DFT results

| Crystal | Space group | System | Theory | Remark | Result | measured |
|---|---|---|---|---|---|---|
| wurtzite ZnTe | P63mc | temperature: 600, bands: hse06, carriers: holes, doping: 19 | strained cells' stresses (r2SCAN+rVV10) | - | input longitudinal modulus for the AMSET calculation 85 GPa | - |
| Sr2Pd4Sn3 | P-62m | gap: HSE06, wavelength: 365, period: 100, width: 30, height: 150 | r2SCAN, with independent particles | - | real part of the film's complex refractive index at 365 nm 1.83; film extinction coefficient at 365 nm 1.89 | - |
| K2MgGeTe4(110) surface | I-42m, tetragonal | - | r2SCAN+rVV10 | - | E_vac − E_VBM 3.5 eV | - |
| Y3Pd4 | R-3, rhombohedral | - | isotropic Eliashberg theory in r2SCAN | - | Tc (iso. Eliashberg, r2SCAN) 0.0 K | - |
| Sc3MoO6 | R-3, rhombohedral | - | r2SCAN | without scattering by spins | a-axis lattice thermal conductivity at room temperature (r2SCAN, phonon BTE) 11.13 W m-1 K-1; b-axis lattice thermal conductivity at room temperature from the Boltzmann transport equation with r2SCAN 11.13 W m-1 K-1; c-axis phonon thermal conductivity κph at room temperature (Boltzmann transport equation, r²SCAN meta-GGA) 11.40 W m-1 K-1; isotropic average of the lattice thermal conductivity tensor at room temperature without isotopic disorder (phonon Boltzmann equation, r2SCAN meta-GGA) 11.36 W m-1 K-1; phonon thermal conductivity κph in the direction where it is highest, from the Boltzmann equation with r2SCAN at room temperature 11.40 W m-1 K-1 | - |
| Y4Bi3Te | I4/mmm, tetragonal | wavelength: 555, thickness: 200 | PBEsol | - | lowest plasma energy ħω_p over all polarisations 3.25 eV; second-highest principal plasma energy divided by the highest 1; R at 555 nm 43 %; plasmonic figure of merit −ε′/ε″ at 555 nm 0.00; lightness in CIE L*a*b* colour space 71.5; colour coordinate a* -1 | - |
| K2Zn5As4 | Cmcm, orthorhombic | - | HSE06 | - | calculated band gap 1.1 eV | - |
| Sc2TeS2 | P-3m1 | (01-11) surface | r2SCAN+rVV10 | - | surface energy σ 0.6 J m⁻² | - |
| FeCo5 | P-3m1, trigonal | - | r2SCAN | - | cell volume per atom 11 Å³ per atom | - |
| M'-LuTaO4 | P2/c, monoclinic | - | G0W0 from r2SCAN, with spin-orbit coupling where it matters, at 300 K | - | conduction-band density of states mass from G₀W₀ 3.74 mₑ | - |
| ferrite (Fe) | - | - | r2SCAN, with independent particles | - | film extinction coefficient at 365 nm 2.84; real part of the film's complex refractive index at 365 nm 3.15 | - |
| cuprostibite (Cu2Sb) | - | - | PBEsol | - | cell volume per atom 16 Å³ per atom | volume 16.28 Å³/atom (diffraction) |
| Pd8Ge2Si | C2/m, monoclinic | - | r2SCAN | - | modulus of rigidity 29 GPa; E 82 GPa | - |
| Sr2Rh12Sn7 | P-6 | - | r2SCAN, for the best-conducting or the mean polarisation | above a zero of ε1 at 0.60 eV that is too damped to count | lowest plasmon energy for the most conductive or the average polarisation 13.49 eV | - |
| half-Heusler YNiBi | - | - | r2SCAN | - | E_f -0.8 eV atom⁻¹ | - |
| Li4Fe2Si3O10 | C2/c | - | r2SCAN+U | - | cell volume per atom 11 Å³ per atom | - |
| CdGaSbTe | R3m, rhombohedral | - | r2SCAN+rVV10 | - | a-axis lattice thermal conductivity at room temperature (r2SCAN, phonon BTE) 7.38 W m-1 K-1; b-axis lattice thermal conductivity at room temperature from the Boltzmann transport equation with r2SCAN 7.38 W m-1 K-1; c-axis phonon thermal conductivity κph at room temperature (Boltzmann transport equation, r²SCAN meta-GGA) 5.85 W m-1 K-1; phonon mean free path at which the normalized cumulative κL reaches 0.5 (BTE with r2SCAN, T = 300 K) 52.2 nm; isotropic average of the lattice thermal conductivity tensor at room temperature without isotopic disorder (phonon Boltzmann equation, r2SCAN meta-GGA) 7.00 W m-1 K-1; four-phonon scattering fraction for heat-carrying modes at room temperature from the Boltzmann transport equation with r2SCAN 21.2 % | - |
| ScZr4N | C2/c, monoclinic | - | phonons alone in r2SCAN, at 300 K | - | conduction-electron mean free path at room temperature calculated with r2SCAN plus any correction for spin-orbit interaction 1.8 nm; ρph(300 K) from r2SCAN with any SOC correction 151.52 μΩ·cm | - |
| Pd6AlSe2 | I-4m2, tetragonal | - | r2SCAN | - | magnetization M 0.0 μB per atom | - |
| Pt3Ge2 | Cmcm | (110) surface | r2SCAN | - | surface energy σ 1.0 J m⁻² | - |
| La3YO6 | Ia-3 | - | r2SCAN with the gap of HSE06, with independent particles | - | largest principal value of the long-wavelength refractive index n∞ 1.94; Wemple–DiDomenico oscillator energy 9.7 eV | - |
| Hf3NbC4 | Pm-3m, cubic | - | r2SCAN, from the Fermi surface | - | mean plasma frequency 5.14 eV | - |
| MgGa2GeN4 | I-42m | - | r2SCAN | - | cell volume per atom 12 Å³ per atom | - |
| Ag2MgGeO4 | Pc, monoclinic | - | r2SCAN+rVV10 | - | E_f -1.5 eV atom⁻¹ | - |
| Cr2TiTe4 | C2/m, monoclinic | - | r2SCAN+rVV10 | - | magnetization M 1.1 μB per atom | - |
| ThTl3 | Pm-3m | - | r2SCAN | - | modulus of rigidity 27 GPa; E 71 GPa | - |
| rock-salt YN | Fm-3m | temperature: 300 | Boltzmann equation in PBEsol | - | mean relative phonon linewidth at room temperature (BTE, PBEsol) 1.89 %; fraction of lattice thermal conductivity due to wave-like tunneling at room temperature from the Boltzmann transport equation with PBEsol 0.79 % | - |
| NaRu2V3O12 | P-1, triclinic | - | r2SCAN+U | - | modulus of rigidity 29 GPa; E 77 GPa | - |
| Zr4NbN4 | I4/m, tetragonal | - | r2SCAN | - | modulus of rigidity 139 GPa; E 349 GPa | - |
| Ir5Pt4 | I4/mmm, tetragonal | - | r2SCAN | - | magnetization M 0.0 μB per atom | - |
| orthorhombic Y2TiO5 | - | - | HSE06 | - | low-frequency dielectric constant 14 | - |
| BiGaO3 | Pcca | - | HSE06 | - | calculated band gap 3.1 eV | - |